DFT results

Compound, Symmetry, Theory, E_f [eV/atom], lab value
AgAs2NaS4, No. 1, DFT (r2SCAN), -0.42, -
Bi2Mn2Sn, No. 72, DFT (r2SCAN), 0.12, -
Sr2Co2O5, Pbam, r²SCAN+U, -2.08, -
Cu2BeTiS4, P-42m, r²SCAN+rVV10, -0.82, -
ordered Cs0.75Na0.25Au, No. 123, DFT (r2SCAN), -0.30, -
LaOsP, No. 198, DFT (PBE), -0.83, -
Ag3Na2O8Sb, No. 148, DFT (r2SCAN), -0.90, -
Fe2H2Ti3, No. 139, DFT (r2SCAN), -0.33, -
HgIn2GeTe4, I-42m, r²SCAN+rVV10, -0.15, -
Ga2Tb, No. 191, DFT (r2SCAN), -0.79, formation enthalpy = -216.9 kJ/mol (high-temperature direct synthesis calorimetry)
thallium(III) bromide (TlBr3), No. 214, DFT (r2SCAN), -0.58, "TlBr3 (phase not stated): formation enthalpy = -59 kcal/mol, or -0.64 eV/atom (298 K)"
rhombohedral cuprous ferrite, -, r²SCAN+U, -1.26, "formation enthalpy = -127.3 kcal/mol (single crystal, 298 K)"